First-principles data

1. trigonal SnSiGe2 [P3m1], at a pressure of 1.5 GPa: GFN1-xTB (tight binding) cell volume per atom 24.8 Å³ per atom
2. trigonal TiTaNbC3 [P-3m1], P-3m1 ordering, 0% unlike pairs: PBE cell volume per atom 10.9 Å³ per atom
3. A15 Mo3Ga [Pm-3n], uniaxially strained by -1.5% along [001]: r2SCAN cell volume per atom 15.0 Å³ per atom; vs measured: unstrained Mo3Ga (Pm-3n): volume 15.06 Å³/atom (40 K, diffraction)
4. monoclinic TaNb2V3N6 [Pm], uniaxially strained by -2% along [010]: PBEsol cell volume per atom 9.5 Å³ per atom
5. monoclinic TiNbGe2Si2 [C2], ε_biax = +0.8% in the (100) plane: PBE cell volume per atom 15.6 Å³ per atom
6. monoclinic Ge5SiN8 [Pm], at a pressure of 20 GPa: PET-OMat-S (machine-learned potential) cell volume per atom 11.2 Å³ per atom
7. hexagonal NbSiC2 [P63mc]: PBE cell volume per atom 12.4 Å³ per atom
8. trigonal TiO2 [P3221], ε_biax = -1.5% in the (0001) plane: GFN1-xTB (tight binding) cell volume per atom 16.8 Å³ per atom; vs measured: unstrained TiO2 (P42/mnm): volume 10.38 Å³/atom (diffraction)
9. monoclinic PbGe3 [Cm]: PBEsol cell volume per atom 26.8 Å³ per atom
10. rhombohedral K5AuSb2 [R-3m]: PBE cell volume per atom 38.0 Å³ per atom
11. tetragonal LaBiAl2O6 [P4/mmm]: WC cell volume per atom 10.7 Å³ per atom
12. α-SnO, ε_biax = -1.6% in the (001) plane: LDA cell volume per atom 16.3 Å³ per atom; vs measured: unstrained SnO (P4/nmm): volume 18.13 Å³/atom (296 K, diffraction)